DFT results

* chalcopyrite zinc germanium phosphide (I-42d), based on the r2SCAN crystal structure: r2SCAN with independent particles and r2SCAN's gap (remark: at long wavelengths) refr. index 3.29, optical birefringence 0.0253 [experiment: refractive index = 3.09 (chalcopyrite), size of the birefringence = 0.039 (single crystal, positive (ne > no))]
* zincblende aluminum arsenide (F-43m): PET-OMATPES (a learned potential that was trained on r2SCAN), at its own relaxed structure and not DFT's volume 22.9 Å³ per atom [experiment: volume = 22.67 Å³/atom (diffraction)]